Crystal  Space group  System  Method  Remark  Result  measured
Hf2ZrSeS5  -  neutral Se-on-S antisite (site 2 of 3) in a sheet, 36-atom cell  GGA-PBEsol  -  computed widest gap near the Fermi level 0.849 eV; computed gap between filled and empty levels 0.849 eV  -
MgCdZn₂O₄  Amm2  Ag_Cd defect, 1 out of 4  GGA-PBEsol  -  computed widest gap near the Fermi level 0.389 eV; computed gap between filled and empty levels 0.219 eV  -
ordered ZnS₀.₆₂₅Se₀.₃₇₅  P3m1  Cu_Zn defect (site 8 of 8), doped with 12.5% copper  LDA+SOC  -  computed widest gap near the Fermi level 0.487 eV; computed gap between filled and empty levels 0.000 eV  -
diamond cubic Si  Fd-3m  -  GFN1-xTB (tight binding)  -  computed widest gap near the Fermi level 0.575 eV; computed gap between filled and empty levels 0.575 eV  band gap 1.11 eV (300 K)
In₂Al₅PAs₆  P1  -  r²SCAN  -  computed widest gap near the Fermi level 1.530 eV; computed gap between filled and empty levels 1.530 eV  -
ordered AlSe₀.₅S₀.₅  -  neutral v_S defect in a sheet, simulation box of 36 atoms  GGA-PBE  -  computed widest gap near the Fermi level 1.246 eV; computed gap between filled and empty levels 1.246 eV  -
ordered Sn₀.₂Si₀.₈C  P3m1  neutral C_Si defect (site 2 of 4), simulation box of 40 atoms  HSE06  -  computed widest gap near the Fermi level 1.137 eV; computed gap between filled and empty levels 1.137 eV  -
Ba₂SnTiO₆  P4mm  Cl_O defect (next to 2 Sn), 1 out of 24  GGA-PBE  -  computed widest gap near the Fermi level 1.644 eV; computed gap between filled and empty levels 0.000 eV  -
TiSiC₂  P3m1  Sb_Si defect (site 4 of 4), 1 out of 12  GGA-PBEsol  -  computed widest gap near the Fermi level 0.786 eV; computed gap between filled and empty levels 0.000 eV  -
MgZn₂S₃  R3m  -  PBEsol+D3  -  computed widest gap near the Fermi level 2.270 eV; computed gap between filled and empty levels 2.270 eV  -
BaCaTi₂O₆  Amm2  Sr_Ba defect, 1 out of 4  r²SCAN  -  computed widest gap near the Fermi level 2.553 eV; computed gap between filled and empty levels 2.553 eV  -
HfSiC₂  R3m  B_Si defect, 1 out of 7  WC  -  computed widest gap near the Fermi level 1.033 eV; computed gap between filled and empty levels 0.000 eV  -
Al₃BN₄  Cmc2₁  Zn_Al defect (site 2 of 2), 1 out of 18  r²SCAN+rVV10  -  computed widest gap near the Fermi level 4.003 eV; computed gap between filled and empty levels 0.000 eV  -
BaTiO3  Pm  -  HSE06  -  computed widest gap near the Fermi level 3.436 eV; computed gap between filled and empty levels 3.436 eV  BaTiO3 (tetragonal, P4mm): band gap 3.2 eV (approximate)
WSiO₄  I-4m2  -  r²SCAN  -  computed widest gap near the Fermi level 2.133 eV; computed gap between filled and empty levels 1.469 eV  -
ordered Sc₀.₅In₀.₅N  P2/m  C_N defect (site 3 of 4), 1 out of 12  mBJ  -  computed widest gap near the Fermi level 1.232 eV; computed gap between filled and empty levels 0.000 eV  -
Ag₂GaAlO₄  P-3m1  -  GGA-PBE  -  computed widest gap near the Fermi level 0.993 eV; computed gap between filled and empty levels 0.993 eV  -
InGaS2  R3m  neutral S vacancy (next to 3 Ga), 28-atom cell  HSE06@PBE  -  computed widest gap near the Fermi level 1.309 eV; computed gap between filled and empty levels 1.309 eV  -
MgGeN₂  P3m1  neutral Oᵢ defect, 36-atom supercell, +2% in-plane biaxial strain, (0001)-oriented in the ordered crystal's frame  B3LYP  -  computed widest gap near the Fermi level 1.850 eV; computed gap between filled and empty levels 1.850 eV  MgGeN2 (Pna21): band gap 4.28 eV (film, optical transmittance)
ordered Sn₀.₅Si₀.₅C  P3m1  Bi_Sn defect (site 1 of 3), 1 out of 9  LDA  -  computed widest gap near the Fermi level 0.729 eV; computed gap between filled and empty levels 0.000 eV  -
trigonal Cs₃Sb₂Br₉  -  Pb_Sb defect, 1 out of 4  GGA-PBEsol  doubtful: the moment doesn't fit the electron count, so bands are partly filled on this k-mesh  computed widest gap near the Fermi level 2.009 eV; computed gap between filled and empty levels 0.000 eV  undoped Cs3Sb2Br9 (P-3m1): optical gap 2.52 eV (powder, absorption edge)
ordered Ga₀.₁₂₅Al₀.₈₇₅P  R3m  neutral v_P defect (site 3 of 8), simulation box of 48 atoms  GGA-PBEsol  doubtful: the moment doesn't fit the electron count, so bands are partly filled on this k-mesh  computed widest gap near the Fermi level 0.697 eV; computed gap between filled and empty levels 0.000 eV  -
CsCl-type CsBr  -  neutral Brᵢ defect, simulation box of 32 atoms  HSE06@PBE  -  computed widest gap near the Fermi level 2.923 eV; computed gap between filled and empty levels 1.367 eV; net spin moment of the cell 1 μB; largest spin moment on one atom 0.306 μB  undoped CsBr (CsCl type, Pm-3m): band gap 7.3 eV (mostly low-temperature values)
ordered Sc₀.₈In₀.₂N  R-3m  O_N defect (site 3 of 3), 1 out of 15  r²SCAN  -  computed widest gap near the Fermi level 0.933 eV; computed gap between filled and empty levels 0.000 eV  -